Computed values

Ru3Mo3H5 [P3m1]; DFT-r2SCAN; shear modulus: 169 GPa; elastic modulus (E): 426 GPa
Cs2(N3)Br [P4/mbm]; r²SCAN+rVV10; total magnetic moment per atom: 0.00 μB/atom
ReCrBaO6 [F-43m]; r²SCAN+U; Js: 0.00 T
W2Ta3C4 [R-3m], NM calculation; DFT-r2SCAN; atomic volume: 11.6 Å^3/atom
CaFeO4B [Ama2]; DFT-r2SCAN; density ρ: 3.62 g/cm3; energy relative to competing phases: 55 meV atom⁻¹; cohesive energy: 5.99 eV per atom
BaCdSb2 [I4/mmm]; DFT-r2SCAN; atomic volume: 32.5 Å^3/atom
LaRh2Ga2 [P4/nmm]; r²SCAN+rVV10; atomic volume: 18.6 Å^3/atom
HgRbF3 [C2/m]; r²SCAN+rVV10; enthalpy of formation: -2.12 eV per atom
SnCaSiO5 [C2/c]; r²SCANh; atomic volume: 12.2 Å^3/atom [measured: volume = 12.17 Å³/atom (diffraction)]
UBiYO6 [P3m1]; r²SCAN+rVV10; enthalpy of formation: -2.96 eV per atom
RbF2 [I4/mmm]; DD-r²SCANH with spin-orbit coupling; DD-r2SCANH minimum direct gap minus fundamental gap: 0.00 eV
PbSrBa [Pnma]; r²SCAN+rVV10; bulk modulus B: 25 GPa